Simulation summary

When NbO5Ta (Pm) is calculated with r²SCAN, the calculated smallest direct gap is 2.841 eV. When ordered Sn0.5Si0.5C4 (Cm) is calculated with r²SCAN, the volume is 8 Å³ per atom. We ran LDA on AgCoCu2 (Pmm2) (uniaxial strain ε = +1.6% along [001]) and found that its density of states within about 0.2 eV of the Fermi level is 0.885 states/eV per atom, its mean Fermi velocity is 2.930 10⁵ m/s, its spin polarisation near the Fermi level is -60.11 % and its largest spin moment on one atom is 1.447 μB. We ran r²SCAN on NbWO4 (P-6m2) (remark: doubtful: it includes the strain energy of another functional's geometry) and found that its energy of formation is -2.1 eV per atom. We ran PET-OMat-S (machine-learned potential) on Al2AsSb (P3m1) (+4.5% uniaxial strain along [1-100], other dimensions held) and found that its lowest optical phonon at the zone centre (negative if imaginary) is 59.20 cm⁻¹. When ordered In0.6Al0.4As (R3m) is calculated with HSE06, the calculated band gap is 1.0 eV. When Co2B (I4/mcm) is measured, the ordered moment is 0.764 μB (for Co, saturation magnetization). When Co2B (dicobalt boride) (I4/mcm) is calculated with r²SCAN, the density of states within about 0.2 eV of the Fermi level is 0.568 states/eV per atom, the spin polarisation near the Fermi level is -65.07 % and the largest spin moment on one atom is 1.451 μB. Measurements on unstrained Si3N4 (P31c) find an optical gap of 5.6 eV (powder, diffuse reflectance edge). When α-Si3N4 (P31c) (+3% biaxial strain in the (0001) plane, other dimensions held) is calculated with GFN1-xTB (tight binding), the calculated band gap is 4.4 eV. When ordered Cd0.5Hg0.5Se (P3m1) is calculated with HSE06, the calculated smallest direct gap is 0.584 eV. We ran GGA-PBE on C5Ta4 (I4/m) (-2% isotropic strain within the (001) plane) and found that its volume is 12 Å³ per atom. We ran PBEsol+U on AgAuCl3Cs (Ama2) and found that its calculated smallest direct gap is 1.961 eV. We ran GGA-PBE on Al4BiAs2Sb (R3m) and found that its calculated band gap is 0.0 eV. When SnSi13 (R3) is calculated with SCAN, the energy of formation is 0.0 eV per atom. When BP (F-43m) is measured, the shear modulus is 136 GPa, the Young's modulus is 324 GPa and the Poisson's ratio is 0.19. When BP (boron phosphide) (P63/mmc) is calculated with r²SCAN+rVV10, the shear modulus (Hill average) is 49.56 GPa, the Young's modulus (Hill average) is 121.2 GPa, the energy relative to the P-6m2 structure is -4.30 meV/atom and the Poisson's ratio (Hill average) is 0.223. When AuNiZn2 (Fm-3m) is calculated with GGA-PBEsol, the volume is 13 Å³ per atom. When cubic perovskite ScLaO3 (Pm-3m) is calculated with GGA-PBEsol, the bulk modulus is 171 GPa. When SnF2Br2 (Cmmm) (-2.4% biaxial strain in the (010) plane) is calculated with rVV10, the mean electron mass is 0.32 electron masses. Measurements on Ag2O (Pn-3m) find a volume of 17.50 Å³/atom (diffraction). When cubic silver oxide (Pn-3m) is calculated with WC, the volume is 17 Å³ per atom. When HfSi2Ta2V (Amm2) (at a pressure of 6 GPa) is calculated with rSCAN, the volume is 16 Å³ per atom. When Co8SnSr3Tl2 (Pnnm) is calculated with GGA-PBE, the volume is 20 Å³ per atom. We ran SevenNet-l3i5 (machine-learned potential) on O6Pb2SrTe (Fm-3m) (remark: without LO-TO splitting) and found that its top optical phonon is 747 cm⁻¹. Experiment gives GeO2 (P42/mnm) an electronic permittivity of 4.1 (in the basal plane) and a refractive index of 2.016 (crystalline, 6-coordinated Ge, at 589 nm, mean over crystal directions if anisotropic). We ran GGA-PBE on rutile GeO2 (P42/mnm) and found that its mean electronic relative permittivity is 4.449 and its long-wavelength refractive index (mean over directions) is 2.109. When LaAlGa2O6 (R3) is calculated with GGA-PBEsol, the energy of formation is -2.5 eV per atom. We ran LDA on WMoO6 (Pmn21) (+2% biaxial strain in the (010) plane) and found that its calculated band gap is 1.5 eV. When Ba2NbO6Ru (Pmmm) is calculated with GGA-PBEsol, the energy of formation is -2.5 eV per atom. We ran GGA-PBEsol on AlGaO3 (R3c) (uniaxial strain ε = +2.4% along [0001]) and found that its mean electron mass is 0.32 electron masses. We ran PBE+D3(BJ) on SSeTi (P-3m1) (uniaxial strain ε = +1.6% along [11-20]) and found that its volume is 19 Å³ per atom. When As2Br2ScV (Pm) ([010] axis strained by +1.5%, remaining dimensions unchanged) is calculated with GW (G₀W₀@PBE), the calculated band gap is 1.1 eV. When S3SeSnZr (P3m1) is calculated with PBE+D3(BJ), the energy of formation is -1.0 eV per atom. When ordered Sn0.5Si0.5O2 (P-6m2) is calculated with HSE06@PBE, the calculated smallest direct gap is 4.493 eV. When WCrN (P4/nmm) is calculated with GGA-PBEsol, the density of states within about 0.2 eV of the Fermi level is 0.516 states/eV per atom. When O6SbTlZr2 (Amm2) (at the lattice parameters of TlSbTi2O6) is calculated with GGA-PBEsol, the mean electron mass is 0.35 electron masses.